MoAs (P-6m2); r2SCAN+rVV10; density 8.86 g cm⁻³; formation energy with respect to competing phases 28 meV per atom; energy of cohesion 4.83 eV/atom; electronic density of states at the Fermi level N(EF) 0.41 per eV per atom
Ti2Co5GaB2 (P4/mbm); r2SCAN meta-GGA; volume 10 Å³/atom
Ag2Hf(PO4)2 (P-1), no spin; r2SCANh; calculated minimum vertical gap between the valence and conduction bands 3.49 eV; density 5.30 g cm⁻³
Ba3Sn5 (2 2 1) surface (Cmcm); r2SCAN meta-GGA (remark: perhaps lowered by a distortion); γ_surf 0.5 J/m²
Li2FeW2O8 (P-1); r2SCAN+rVV10; maximum magnetic moment on an individual atom 3.36 μ_B; saturation magnetization 0.00 T; energy change from FM to the most stable non-FM ordering -5 meV per magnetic atom
HgTi3N2 (P63/mmc); GGA-PBEsol; net magnetic moment μ 0.0 μB/atom
HfTaGe (I4/mmm); r2SCAN meta-GGA; mean surface energy of the equilibrium morphology 2.11 J/m²; fractional area of the dominant set of symmetry-equivalent faces on the Wulff polyhedron 55 %; equilibrium morphology flatness 1.095; equilibrium crystal shape (ECS) elongation 1; Wulff shape sphericity Ψ 0.93; energy of formation of a 5 nm nanocrystal -0.321 eV/atom
ZrNb2C2 (R-3m); r2SCAN meta-GGA; B0 227 GPa
Nb3Cr3N (1 1 1) surface (Fd-3m), nonmagnetic calculation; GGA-PBEsol; γ_surf 2.8 J/m²
Ba12La7ScTi8Nb8O60 (P3m1); HSE06 hybrid DFT; calculated VBM–CBM gap 4.1 eV
Nb3Sb2Te5 (I-43m); r2SCAN meta-GGA; density 7.96 g cm⁻³; formation energy with respect to competing phases 4 meV per atom; energy of cohesion 4.03 eV/atom
Al2Te2S (0 0 1) surface (Pmmn); band alignment in G0W0 (on r2SCAN's bands); ionisation energy of the most stable surface (G₀W₀) 6.85 eV; electron affinity χ at the G_0W_0 level 3.79 eV
Sb2S (P-3m1); r2SCAN+rVV10; calculated VBM–CBM gap 0.0 eV
PtTl (11-20) surface (P63/mmc); r2SCAN meta-GGA; γ_surf 0.8 J/m²
Sm3WO6(BO3) (P63); r2SCAN meta-GGA; depth of the electron polaron state below the conduction band minimum 1.39 eV; self-trapping energy of the electron polaron 0.56 eV
RbPrCdTe3 (Cmcm); G₀W₀@r2SCAN (remark: 4f levels left out); calculated Eg^QP (G₀W₀) 2.80 eV
VWAsP (Pmn21); r2SCAN+rVV10; shear modulus μ 109 GPa; Young's modulus E 268 GPa
SrCu2GeS4 (I-42m); r2SCAN meta-GGA; volume 20 Å³/atom [measured: SrCu2GeS4 (P32): volume 20.81 Å³/atom (diffraction)]
Mg4VO5 (I4/m); r2SCAN+U+rVV10; calculated minimum vertical gap between the valence and conduction bands 2.55 eV
CaO2 (C2/c); HSE06 hybrid DFT; calculated minimum vertical gap between the valence and conduction bands 5.32 eV
In2ZrSe3 (P21/m); r2SCAN+rVV10; lowest formation energy of an AB + BA antisite defect pair 1.89 eV
LiNiVO4 (0 0 1) surface (Imma); r2SCAN meta-GGA; ionisation energy 6.8 eV
Cu2ZnGeTe3S (Cm), Mn_i; r2SCAN+rVV10, against HSE06's band edges; position of the defect's donor level below E_CBM 0.11 eV; deepest defect level measured from the nearest band edge 0.11 eV
realgar (As4S4), C_S; the study of a defect (r2SCAN+rVV10, along one configuration coordinate); full width at half maximum of the defect emission at 300 K 0.34 eV; defect electron-phonon coupling strength (Huang-Rhys S) 15.9